Within PBEsol, Nb1 O3 Sr1 [Pm3̄m, #221] (on the lattice of SrTiO3) is found to have a Fermi-level density of states of 0.211 states/eV per atom.
manganese (Mn) [Im3̄m, #229] was studied in PBE, where its Fermi-level density of states equals 2.072 states/eV per atom and its average band velocity magnitude at E_F equals 3.426 10⁵ m/s.
Within r2SCAN, Fe1 Mn1 Pb2 Y2 [P4̄m2, #115] is found to have a Fermi-level density of states of 0.606 states/eV per atom, a spin polarization around the Fermi energy of -62.27 % and a maximum local spin moment of 3.916 Bohr magnetons.
Within PW91, tungsten trisulfide (WS₃) [Pm3̄m, #221] is found to have a Fermi-level density of states of 0.642 states/eV per atom.
Within PBE, vanadium nitride (VN) [P6̄m2, #187] (on the lattice of TaN) is found to have a Fermi-level density of states of 0.145 states/eV per atom.
ScHfZr3AlN2 [P3m1] was studied in PBEsol, where its Fermi-level density of states equals 0.663 states/eV per atom.
SnAu [P63mc] (on the lattice of SnGe) was studied in r2SCAN+SOC (remark: doubtful), where its Fermi-level density of states equals 0.528 states/eV per atom and its average band velocity magnitude at E_F equals 7.427 10⁵ m/s.
gamma′-Fe₄C (+3% biaxial strain in the (001) plane, other dimensions held) was studied in PBE, where its Fermi-level density of states equals 1.267 states/eV per atom, its spin polarization around the Fermi energy equals -43.30 %, its maximum local spin moment equals 3.098 Bohr magnetons and its average in-plane stress (tensile positive) equals 10.73 GPa.
In the lab, Ni (Fm-3m) shows an ordered moment of 0.62 μB (for Ni, neutron scattering). Within PBEsol, Ni [Fm-3m] is found to have a Fermi-level density of states of 1.676 states/eV per atom, an average band velocity magnitude at E_F of 2.899 10⁵ m/s, a spin polarization around the Fermi energy of -80.50 % and a maximum local spin moment of 0.628 Bohr magnetons.
Within PBEsol, SbGa2AlP4 [P-4m2] is found to have a Fermi-level density of states of 0.444 states/eV per atom.
Gd1 Mn2 Sb2 [P3̄m1, #164] (at 6 GPa) was studied in PBE, where its Fermi-level density of states equals 0.657 states/eV per atom, its spin polarization around the Fermi energy equals -20.47 % and its maximum local spin moment equals 6.790 Bohr magnetons.
ScGe2InTe5 [P3m1] (+1% biaxial strain in the (0001) plane) was studied in rVV10, where its Fermi-level density of states equals 0.113 states/eV per atom, its strain energy E_s equals 1.299 meV/atom and its average in-plane stress (tensile positive) equals 0.715 GPa.
rutile VO2 [P42/mnm] was studied in PBEsol, where its Fermi-level density of states equals 0.479 states/eV per atom, its spin polarization around the Fermi energy equals 87.14 % and its maximum local spin moment equals 1.015 Bohr magnetons.
ordered ZrSi₀.₅Ge₀.₅ [Pmmm, #47] (on the lattice of Ti2SiGe) was studied in PBEsol (remark: doubtful), where its Fermi-level density of states equals 0.355 states/eV per atom.
PbVCO [P3m1] was studied in rev-vdW-DF2, where its Fermi-level density of states equals 0.209 states/eV per atom and its average band velocity magnitude at E_F equals 5.246 10⁵ m/s.
Within LDA, C3 Nb1 W2 [P3̄m1, #164] (on the lattice of Ta2NbC3) is found to have a Fermi-level density of states of 0.454 states/eV per atom.